| formula | symmetry | system | functional | remark | result | measured |
|---|---|---|---|---|---|---|
| klockmannite CuSe | P63/mmc | - | revPBE | - | N(E) within ~0.4 eV of E_F 0.413 states/eV per atom | - |
| Ti6TaVC4 | Cm | at 6 GPa | DFT (LDA) | - | N(E) within ~0.4 eV of E_F 0.644 states/eV per atom | - |
| Ta2Mo2SeTe7 | Pm | +2.25% biaxial strain in the (001) plane, other dimensions held | r2SCAN+rVV10 | - | N(E) within ~0.4 eV of E_F 0.445 states/eV per atom; E_strained − E_unstrained 12.25 meV/atom; average in-plane stress (tensile positive) 3.307 GPa | - |
| Si₂CGe | P3m1 | +1% biaxial strain in the (0001) plane, other dimensions held | GFN1-xTB (tight binding) | - | N(E) within ~0.4 eV of E_F 0.094 states/eV per atom | - |
| NbW₃Te₈ | Pm | - | r2SCAN+D3(BJ) | - | N(E) within ~0.4 eV of E_F 0.315 states/eV per atom | - |
| NbW₃Se₈ | Imm2 | - | PBE+D3(BJ) | doubtful | N(E) within ~0.4 eV of E_F 0.266 states/eV per atom | - |
| Hf₃Mo₃C₄Si₂ | P3̄m1 | on the lattice of Ti3Mo3C4Si2 | DFT-PBE | - | N(E) within ~0.4 eV of E_F 0.418 states/eV per atom | - |
| Sn₃Ta₃C₄Ge₂ | P3m1 | - | DFT-PBEsol | - | N(E) within ~0.4 eV of E_F 0.479 states/eV per atom | - |
| Hf5ZrN6 | P2/m | +1% uniaxial strain along [010] | DFT (LDA) | - | N(E) within ~0.4 eV of E_F 0.296 states/eV per atom | - |
| Sn₄S₃Se₄Te | P3m1 | +3% uniaxial strain along [0001] | rev-vdW-DF2 | - | N(E) within ~0.4 eV of E_F 0.193 states/eV per atom; E_strained − E_unstrained 1.612 meV/atom; uniaxial stress (+ tensile, − compressive) 0.655 GPa | - |
| Ca₂Cu₆P₅ | I4/mmm | +1% biaxial strain in the (001) plane | PBE+D3(BJ) | - | N(E) within ~0.4 eV of E_F 0.203 states/eV per atom | - |
| SrFeO₂ | P4/mmm | spins alternating (001) planes | WC | - | N(E) within ~0.4 eV of E_F 0.544 states/eV per atom; largest local magnetic moment (spin contribution) 2.760 Bohr magnetons; total energy with respect to the ferromagnetically initialised solution 132.5 meV per Fe atom | SrFeO2 (P4/mmm): ordered moment 3.6 μB (for Fe, 10 K, neutron powder diffraction) |
| GaAl₅N₃As₃ | P3m1 | - | DFT-PBEsol | - | N(E) within ~0.4 eV of E_F 0.111 states/eV per atom; Voigt–Reuss–Hill shear modulus 44.82 GPa; polycrystalline Young's modulus (Hill) 117.4 GPa; elastic stiffness c11 156.1 GPa; elastic stiffness c12 68.78 GPa; elastic stiffness c13 72.23 GPa | - |
| ScAl₂B₃N₆ | P6̄m2 | - | DFT (LDA) | - | N(E) within ~0.4 eV of E_F 0.135 states/eV per atom | - |
| Mo₆PbS₈ | R3̄ | +1.5% biaxial strain in the (0001) plane | DFT (LDA) | doubtful | N(E) within ~0.4 eV of E_F 0.490 states/eV per atom | - |
| ZrTi₂Mo₃N₆ | P3m1 | - | DFT-PBE | - | N(E) within ~0.4 eV of E_F 0.528 states/eV per atom | - |
| Hf2VN3 | P21/m | spins alternating (010) planes | DFT-PBEsol | - | N(E) within ~0.4 eV of E_F 0.447 states/eV per atom; largest local magnetic moment (spin contribution) 0.600 Bohr magnetons; energy relative to the solution obtained from ferromagnetic initial spins -28.77 meV per V atom | - |
| InB₅As₂Sb₄ | P3m1 | - | DFT (LDA) | - | N(E) within ~0.4 eV of E_F 0.119 states/eV per atom | - |
| RuCo₂NiSi₈ | R3m | - | DFT-PBEsol | - | N(E) within ~0.4 eV of E_F 0.324 states/eV per atom | - |
| BaCaMg₂Zn₂ | Amm2 | -1% biaxial strain in the (100) plane | DFT-PBE | - | N(E) within ~0.4 eV of E_F 0.647 states/eV per atom; average in-plane stress (tensile positive) -0.627 GPa | - |
| ZnMn₂Se₄ | Fd3̄m | - | DFT (LDA) | - | N(E) within ~0.4 eV of E_F 0.579 states/eV per atom; spin polarization around the Fermi energy 21.17 %; largest local magnetic moment (spin contribution) 3.476 Bohr magnetons | - |
| PbHf₂W₂S₆ | P4/mmm | - | revPBE | - | N(E) within ~0.4 eV of E_F 0.326 states/eV per atom | - |
| VMn₂Al | P4/mmm | - | DFT-PBE | doubtful | N(E) within ~0.4 eV of E_F 0.645 states/eV per atom; largest local magnetic moment (spin contribution) 1.480 Bohr magnetons; ΔE vs. Fm3̄m order 27.76 meV/atom | VMn2Al (L21, Fm-3m): ordered moment 1.5 μB (for Mn, 298 K, neutron powder diffraction) |
| MnFe2Pd9 | P4/mmm | - | LDA (VWN) | - | N(E) within ~0.4 eV of E_F 0.947 states/eV per atom; spin polarization around the Fermi energy -29.32 %; largest local magnetic moment (spin contribution) 3.797 Bohr magnetons | - |